First-principles data

DFT (PBEsol) predicts that the neutral V_O defect (next to 1 Mo) in tetragonal WMoO6 (No. 99) (periodic cell with 32 atoms) (remark: doubtful) has a total spin magnetic moment of the cell of 0.446 μ_B and a maximum local spin moment of 0.144 μ_B. vdW-DF-cx gives the neutral H_i defect in tetragonal WCu (No. 123) (periodic cell with 32 atoms) a DOS within ~0.4 eV of EF of 0.652 states/eV per atom. DFT-LDA gives the Cu_Au defect in purple gold (AuAl2) (1 out of 16) (remark: doubtful: it includes the strain energy of another functional's geometry) an energy of substitution of 0.9 eV. DFT (PBEsol) predicts that rhombohedral Na3LiTa4O12 (No. 155) has an atomic volume of 12 Å³ per atom. PET-MAD-S 1.6 (machine-learned potential) gives the Bi_Mo defect in hexagonal TiNb2MoN4 (No. 187) (1 out of 4) an energy of substitution of 5.8 eV. rev-vdW-DF2 gives monoclinic NbWReS6 (No. 8) (remark: doubtful: it includes the strain energy of another functional's geometry) a ΔEf of -1.0 eV/atom. DFT (PBEsol) gives Co substituting for Si (next to 1 C) in Si4CGe3 (R3m) (1 in 16) an energy of substitution of 0.9 eV. r2SCAN meta-GGA gives the (100) orthorhombic PtNiGe2 surface (No. 31) (7.2 Å thick film) a WF of 4.8 eV. PET-OMat-S (machine-learned potential) predicts that the (001) surface of TiCoSi (Pnma) (13.8 Å film) has a specific surface energy of 2.5 J/m2. DFT-LDA predicts that NaCl-type BaS has a me* of 0.41 mₑ. In the lab, AlH3 (R-3c) shows an optical gap of 3.72 eV (powder, UV-vis diffuse reflectance absorption edge). DFT (PBE) predicts that gamma-AlH3 has a theoretical energy band gap of 3.2 eV. PBE+D3(BJ) predicts that a neutral Mo vacancy in 2H-MoS2 (P63/mmc) (under +1% of biaxial strain in the (0001) plane, 24-atom cell, Mo-rich) has a defect formation enthalpy ΔHf of 6.9 eV. PBE+D3(BJ) predicts that a nanosheet of monoclinic SnPtSSe3 (No. 6) (1-layer-thick film) (remark: doubtful) has a valence band maximum below the vacuum level of 5.3 eV. MACE-MPA-0 (machine-learned potential) predicts that rhombohedral Pb3Cd2SeTe4 (No. 166) has a GH of 15.85 GPa, a Hill Young's modulus EH of 42.26 GPa, a single-crystal elastic constant C11 of 61.78 GPa, a single-crystal elastic constant C12 of 34.16 GPa, a single-crystal elastic constant C13 of 31.37 GPa and a single-crystal elastic constant C33 of 63.79 GPa. In experiments on Au (Fm-3m), the volume is 16.88 Å³/atom (293 K, diffraction). RPBE gives Au (Fm-3m) an atomic volume of 18 Å³ per atom. DFT (PBEsol) gives the (11-20) trigonal GaAlNP surface (No. 156) (5.3 Å thick film) a valence band maximum below the vacuum level of 5.4 eV.